Calculated properties

We ran r2SCAN on TiPt₃ in #139 and found that its density of states within about 0.2 eV of the Fermi level is 0.536 states/eV per atom and its mean Fermi velocity is 3.789 10⁵ m/s.

We ran optB86b-vdW on Lu₄NO₃ in #221 and found that its formation energy is -2.7 eV/atom.

Experimentally, GaN (P63mc) has a thermal conductivity of 2.2 W/(cm K) (n-type) and a thermal conductivity of 2 W/(cm K), or 200 W/(m K) (single crystal, 1e+18 carriers per cm³, in the basal plane, 298 K, n-type, laser flash). Experimentally, unstrained GaN (wurtzite, P63mc) has a thermal conductivity of 225 W/(m K) (along c, low defect density, natural isotopes). When zincblende gallium mononitride in #216 (uniaxial strain ∥ [111]: +0.75%) is calculated with PBEsol, the lowest optical phonon at the zone centre (negative if imaginary) is 529.0 cm⁻¹, the mean lattice thermal conductivity at 300 K is 201.0 W/(m K), the lattice thermal conductivity across the c axis at 300 K is 202.9 W/(m K), the lattice thermal conductivity along the c axis at 300 K is 197.3 W/(m K) and the mean lattice thermal conductivity at 300 K with a single isotope of each element is 280.7 W/(m K).

When Zr₂NbC₃ in #139 is calculated with r2SCAN+rVV10, the formation energy is -1.0 eV/atom.

When Nb₂SnS₃Se₃ in #156 is calculated with optB88-vdW (remark: doubtful: it includes the strain energy of another functional's geometry), the formation energy is -0.7 eV/atom.

We ran r2SCAN on BaMnSO in P21/m and found that its mean electron effective mass is 0.75 m_e.

Measurements on CuGaO2 (R-3m) find a volume of 11.32 Å³/atom (diffraction). We ran LDA on copper(I) gallium oxide (CuGaO₂) in #12 and found that its volume is 11 Å³/atom.

In experiments on unstrained CuGaS2 (chalcopyrite, I-42d), the band gap is 2.43 eV. When chalcopyrite copper thiogallate (uniaxial strain ∥ [110]: -2%) is calculated with MGGAC, the computed band gap is 1.7 eV.